NaBiHf2O6 (Imm2) was studied in r2SCAN+D3(BJ)-ATM, where its volume equals 13.1 Å³ per atom. Within GGA-PBEsol, Ti3Mo2Ni (P4/mmm, tetragonal) is found to have a volume of 14.6 Å³ per atom. Within DFT-LDA, hexagonal diamond Si is found to have a volume of 19.9 Å³ per atom. As measured, Si (Fd-3m) has a volume of 20.02 Å³/atom (298 K, diffraction). CdHg2ZnTe4 (R3m, rhombohedral) was studied in r²SCAN, where its volume equals 33.7 Å³ per atom. Ba2Bi2S5 (C2/m, monoclinic) was studied in PET-OMAD-S (machine-learned potential), where its volume equals 29.5 Å³ per atom. CaTl2SiSe4 (I-42m, tetragonal) was studied in BEEF-vdW, where its volume equals 29.9 Å³ per atom. Y6Zn2AlIn3 (I4mm, tetragonal) was studied in SG4, where its volume equals 23.9 Å³ per atom. Within r²SCAN, Y2Pt2Au (Immm, orthorhombic) is found to have a volume of 21.3 Å³ per atom. Within GFN1-xTB (tight binding), rock-salt InAs (-4.5% uniaxial strain along [110]) is found to have a volume of 19.4 Å³ per atom. Measurements on unstrained InAs (F-43m) find a volume of 27.79 Å³/atom (diffraction). LaTi2Al4 (I4/mmm) was studied in WC, where its volume equals 18.7 Å³ per atom. Rb4HCl2Br (P2/m, monoclinic) (+1% uniaxial strain along [100]) was studied in B1WC, where its volume equals 35.3 Å³ per atom. Within GGA-PBEsol, Ba5In (P4/mmm) is found to have a volume of 51.1 Å³ per atom.